| formula | space group | case | theory | remark | result | experiment |
|---|---|---|---|---|---|---|
| cubic CdIn4Mg4Zn3 | P-43m | - | vdW-DF-cx | - | density of states within about 0.4 eV of the Fermi level 0.349 states/eV per atom | - |
| IrPt5 | P2/m | - | PBEsol | - | density of states within about 0.4 eV of the Fermi level 1.427 states/eV per atom; highest zone-centre vibration of the computed cell 202.0 cm⁻¹ | - |
| orthorhombic Au4BaCaMg2Sn2 | C222 | - | PBEsol+D3(BJ) | - | density of states within about 0.4 eV of the Fermi level 0.501 states/eV per atom | - |
| spinel MgO4V2 | Fd-3m | +1% equibiaxial strain in (001) | r²SCAN | not the ground state | density of states within about 0.4 eV of the Fermi level 0.472 states/eV per atom; spin polarisation near the Fermi level 99.68 %; largest spin moment on one atom 1.646 μB; energy relative to the unstrained cell 0.035 meV/atom; mean in-plane stress, positive in tension -0.174 GPa | MgO4V2 (Fd-3m): ordered moment = 0.47 μB (for V, the component along c, at a low temperature, by neutron diffraction, on a single crystal) |
| Y2SbTe | C2/m | - | r²SCAN+D3(BJ)-ATM | - | density of states within about 0.4 eV of the Fermi level 0.395 states/eV per atom | - |
| monoclinic CaHg2 | C2/m | - | HSE06 | doubtful | density of states within about 0.4 eV of the Fermi level 0.397 states/eV per atom | - |
| tetragonal AuZr | P4/nmm | - | PBEsol | - | density of states within about 0.4 eV of the Fermi level 0.539 states/eV per atom | - |
| trigonal C6CrMoSi4 | P3m1 | - | PBEsol | - | density of states within about 0.4 eV of the Fermi level 0.286 states/eV per atom; spin polarisation near the Fermi level 15.16 %; largest spin moment on one atom 1.674 μB | - |